{"formula": "PbSr4O5", "sg": "I4, #79", "xc": "DD-RSH-CAM", "computed band gap [eV]": 4.5}
{"formula": "karrooite (magnesium dititanate)", "case": "+1.6% biaxial strain in the (010) plane, other dimensions held", "measured": "unstrained MgTi2O5 (pseudobrookite, Cmcm): band gap = 3.4 eV", "xc": "MS2", "computed smallest direct gap [eV]": 3.237}
{"formula": "sodium lanthanum titanate", "sg": "P4/mmm, #123", "case": "-1% biaxial strain in the (100) plane", "xc": "PBEsol", "computed smallest direct gap [eV]": 2.127}
{"formula": "La2Mn2CGa2", "sg": "C2/m, #12", "xc": "PET-OMat-S (machine-learned potential)", "volume [Å³/atom]": 19}
{"formula": "methane", "sg": "I-43m, #217", "case": "at 1 GPa", "xc": "optB88-vdW", "volume [Å³/atom]": 7}
{"formula": "Zn2MgTe3", "sg": "P-3m1, #164", "xc": "MACE-MPA-0 (machine-learned potential)", "volume [Å³/atom]": 25}
{"formula": "Pb2Ge2SSe3", "sg": "I4/mmm", "case": "at 4 GPa", "xc": "r2SCAN", "lattice constant a [Å]": 5.758, "lattice constant c [Å]": 11.57, "density [g/cm³]": 7.171, "mean distance to the nearest neighbour [Å]": 2.856, "mean distance from the Pb site to its 6 nearest neighbours [Å]": 2.884}
{"formula": "15R-ZnS", "sg": "R3m", "measured": "ZnS (zinc blende, F-43m): formation enthalpy = -49.2 kcal/mol, or -1.07 eV/atom (298 K)", "xc": "PBEsol", "energy of formation [eV/atom]": -0.8}
{"formula": "manganese distannide", "sg": "P4/mmm, #123", "measured": "MnSn2 (I4/mcm): volume = 20.13 Å³/atom (diffraction)", "xc": "PBEsol", "remark": "not the ground state", "volume [Å³/atom]": 22}
{"formula": "ZnScMg", "sg": "P4/nmm, #129", "xc": "PET-OMat-S (machine-learned potential)", "shear modulus (Hill average) [GPa]": 33.11, "Young's modulus (Hill average) [GPa]": 81.96, "elastic constant C11 [GPa]": 78.76, "elastic constant C12 [GPa]": 33.23, "elastic constant C13 [GPa]": 42.59, "elastic constant C33 [GPa]": 74.93}
{"formula": "Ag4Au4Ge", "sg": "I4/mmm, #139", "xc": "PBEsol", "density of states within about 0.2 eV of the Fermi level [states/eV per atom]": 0.297}
{"formula": "ordered NbW0.5Mo0.5", "sg": "P4/mmm, #123", "xc": "PET-OMat-S (machine-learned potential)", "elastic constant C44 [GPa]": 41.44, "Poisson's ratio (Hill average)": 0.382, "longitudinal speed of sound in a polycrystal [km/s]": 5.097, "transverse speed of sound in a polycrystal [km/s]": 2.230, "elastic Debye temperature [K]": 291.4}
{"formula": "InAuMg2S4", "sg": "I-42m, #121", "xc": "LDA", "mean electron mass [m_e]": 0.16}
{"formula": "FeZrMgGe2", "sg": "C2/m, #12", "xc": "HSE06", "volume [Å³/atom]": 16}
{"formula": "C16H6N4O4", "sg": "P2_1, #4", "case": "at 1.5 GPa", "measured": "C16H6N4O4 (P21) at ambient pressure: volume = 10.83 Å³/atom (100 K, diffraction)", "xc": "PET-OMAD-S+D3(BJ) (machine-learned potential)", "volume [Å³/atom]": 10}
{"formula": "Tl2GeSe3", "sg": "P-1, #2", "case": "+1.5% biaxial strain in the (001) plane", "measured": "unstrained Tl2GeSe3 (triclinic, P-1): band gap = 1.7 eV", "xc": "MVS", "computed smallest direct gap [eV]": 1.664}